{"formula": "Nb4GaC2P", "sg": "P-6m2", "case": "(11-20) surface, 8.0 Å film", "xc": "r²SCAN", "electron work function [eV]": 3.76}
{"formula": "Chevrel phase CaMo6Se8", "case": "tellurium incorporated on the selenium sublattice (next to 1 Ca and 3 Mo), 1 in 16", "xc": "r²SCAN", "N(E) within ~0.4 eV of E_F [states/eV per atom]": 0.377}
{"formula": "Tl6AsPO8", "sg": "P3", "xc": "B3LYP", "theoretical VBM–CBM gap [eV]": 3.97}
{"formula": "Al7P2As3Sb2", "sg": "R3m", "case": "neutral Al-on-As antisite (site 1 of 3), 56-atom cell, from the pure elements", "xc": "optB86b-vdW", "remark": "doubtful: it includes the strain energy of another functional's geometry", "formation energy E_f [eV]": 3.18}
{"formula": "Sc5NCl8", "sg": "C2/m", "case": "neutral scandium-site vacancy (6-fold site), 28-atom cell", "xc": "r²SCAN", "remark": "doubtful: the moment doesn't fit the electron count, so bands are partly filled on this k-mesh", "total magnetization of the cell [Bohr magnetons]": 1.667, "largest atomic spin magnetic moment [Bohr magnetons]": 0.133}
{"formula": "In4AlAsSb4", "sg": "I-4m2", "xc": "r²SCAN", "mean atomic volume [Å3/atom]": 32.6}
{"formula": "PtSn4", "sg": "P4/nbm", "xc": "PET-OMAD-S (machine-learned potential)", "mean atomic volume [Å3/atom]": 23.3, "measured": "PtSn4 (Ccce): volume 23.39 Å³/atom (diffraction)"}
{"formula": "Pd5Se", "sg": "C2/m", "case": "(100) surface, 3.8 Å film", "xc": "HSE", "N(E) within ~0.2 eV of E_F [states/eV per atom]": 0.603}
{"formula": "Sr3Mg2In9", "sg": "C2/m", "case": "silver incorporated on the indium sublattice (8-fold site), 1 in 18", "xc": "r²SCAN", "N(E) within ~0.4 eV of E_F [states/eV per atom]": 0.324}
{"formula": "Ca6Pt5Au", "sg": "Immm", "xc": "r2SCAN+SOC", "remark": "doubtful: it includes the strain energy of another functional's geometry", "formation energy [eV/atom]": -0.86}
{"formula": "HgAsP", "sg": "P3m1", "case": "tellurium incorporated on the phosphorus sublattice, 1 in 9", "xc": "HSE06+D3(BJ)", "theoretical max. energy gap near E_F [eV]": 0.376, "theoretical energy gap between occupied and unoccupied states [eV]": 0.000}
{"formula": "ordered W0.75Mo0.25Ge0.25Si1.75", "sg": "Imm2", "case": "neutral tungsten-on-silicon antisite (site 1 of 5), 36-atom cell", "xc": "GGA-PBEsol", "N(E) within ~0.4 eV of E_F [states/eV per atom]": 0.296}
{"formula": "delta-Pd2Al3", "case": "arsenic incorporated on the aluminum sublattice (11-fold site), 1 in 27", "xc": "PET-OMat-S (machine-learned potential)", "substitution energy E_sub [eV]": 1.15}
{"formula": "LaPd6Cu6", "sg": "C2/m", "case": "neutral nitrogen interstitial defect, 26-atom cell, from the pure elements", "xc": "r²SCAN", "formation energy E_f [eV]": 1.33}
{"formula": "Ti4Ta3MoC6", "sg": "P1", "xc": "r²SCAN", "mean atomic volume [Å3/atom]": 11.9}
{"formula": "hafnium trisulphide", "sg": "P21/m", "case": "gallium incorporated on the hafnium sublattice, 1 in 8", "xc": "r2SCAN+rVV10", "substitution energy E_sub [eV]": 5.14}